{"formula": "nickel monotelluride", "case": "(11-20) surface slab, roughly 8 Å in thickness, outermost Te sites occupied by Se", "xc": "PBEsol", "calculated band gap Eg [eV]": 0.00}
{"formula": "CCsN (010) surface", "sg": "Amm2", "case": "film thickness 17.2 Å", "xc": "LDA", "calculated band gap Eg [eV]": 4.09}
{"formula": "WMoSi4", "case": "(010) film, about 8 Å thick ({001} on the underlying tetragonal axes), with Al for the outermost Si", "xc": "revPBE+SOC", "calculated band gap Eg [eV]": 0.00}
{"formula": "tetragonal hafnium(IV) oxide (100) surface", "case": "film thickness 5.3 Å", "xc": "HSE06@PBE", "calculated band gap Eg [eV]": 4.25, "observed": "bulk HfO2 (monoclinic, P21/c): band gap = 5.7 eV"}
{"formula": "AlN₃Sc₂", "sg": "Immm", "xc": "PBE", "calculated band gap Eg [eV]": 0.54}
{"formula": "PdPtF6", "sg": "R-3", "case": "(11-20) surface, 13.2 Å film", "xc": "PBEsol", "calculated band gap Eg [eV]": 0.00}
{"formula": "lithium aluminium oxide", "sg": "P4₁2₁2", "xc": "HSE06", "calculated band gap Eg [eV]": 6.50}
{"formula": "PdPtSbSn (11-20) surface", "sg": "P3m1", "case": "film thickness 6.2 Å", "xc": "PBE", "calculated band gap Eg [eV]": 0.00}
{"formula": "rock-salt lead monoselenide", "xc": "LDA", "calculated band gap Eg [eV]": 0.16, "observed": "band gap = 0.27 eV (powder, diffuse reflectance)"}
{"formula": "barium selenite (010) surface", "sg": "P2₁/m", "case": "film thickness 8.5 Å", "xc": "PBEsol", "calculated band gap Eg [eV]": 3.51}
{"formula": "F₂LaN₂Ta (110) surface", "sg": "Cmc2₁", "case": "film thickness 3.7 Å", "xc": "PBE", "calculated band gap Eg [eV]": 2.59}
{"formula": "In4Al2B2Sb7As", "sg": "Amm2", "xc": "r2SCAN", "remark": "doubtful: the gap is so narrow that the bands may be crossed or inverted", "calculated band gap Eg [eV]": 0.03}